DFT results

With DFT-PBEsol, we obtain for the (110) surface of HfNiSi (hafnium nickel silicide) [F-43m] (8.1 Å film) an ionisation energy of 4.04 eV.
With DFT-PBEsol, we obtain for a freestanding sheet of Hf3Se5S an ionisation energy of 6.40 eV.
Calculations on the (001) surface of TiO2(B) [C2/m] (19.0 Å film) with DFT-PBE yield an ionisation energy of 6.91 eV. Experimentally, TiO2 (P42/mnm) has an ionisation energy of 7.36 eV (single crystal, (001) face, photoelectron spectroscopy).
With DFT (LDA), we obtain for a freestanding sheet of α-SnO [P4/nmm] (2 layers) an ionisation energy of 4.65 eV. Experiment gives SnO (P4/nmm) an ionisation energy of 4.65 eV (film, p-type, measured in air, photoelectron spectroscopy in air).
Calculations on the (010) surface of In2Ga2AlP5 (indium gallium aluminum phosphide) [Cm] (7.9 Å film) with B3LYP yield an ionisation energy of 5.99 eV.
With r2SCAN+D3(BJ), we obtain for a freestanding sheet of rhombohedral Sb2Te3 [R-3m] (2 layers) an ionisation energy of 4.84 eV.
With LAK, we obtain for orthorhombic perovskite MgGeO3(001) surface (5.0 Å film) an ionisation energy of 6.52 eV.
With DFT-PBEsol, we obtain for the (11-20) surface of MoSi3C4 [P3m1] (4.6 Å film) an ionisation energy of 5.16 eV.
With PBE+D3(BJ), we obtain for a sheet of InGaSe2 [P3m1] (3 layers) (remark: doubtful) an ionisation energy of 5.30 eV.
Calculations on the (11-20) surface of Ag2TaNbO6 (silver tantalum niobium oxide) [R-3] (10.9 Å film) with DFT-PBEsol yield an ionisation energy of 5.66 eV.
With HSE03, we obtain for Be3CdS3Se(11-20) surface [R3m] (9.0 Å film) an ionisation energy of 5.82 eV.
With DFT-PBEsol, we obtain for the (010) surface of AlTaO4 (aluminum tantalum oxide) [C2/c] (10.0 Å film) an ionisation energy of 7.02 eV.
With HSE06@PBE, we obtain for the (010) surface of ZnSnAsP [Cc] (12.2 Å film) an ionisation energy of 5.38 eV.
Calculations on a (11-20)-oriented film of SrPbCl4 (strontium lead chloride) (about 8 Å thick ({110} on the underlying cubic axes), with Ge for the outermost Pb) with DFT (LDA) yield an ionisation energy of 6.44 eV.
Calculations on a freestanding sheet of PtSe2 (platinum selenide) with HSE06@PBE yield an ionisation energy of 6.08 eV.
With DFT-PBEsol, we obtain for the (11-20) surface of YScAlN3 (yttrium scandium aluminum nitride) [P3m1] (4.8 Å film) an ionisation energy of 3.48 eV.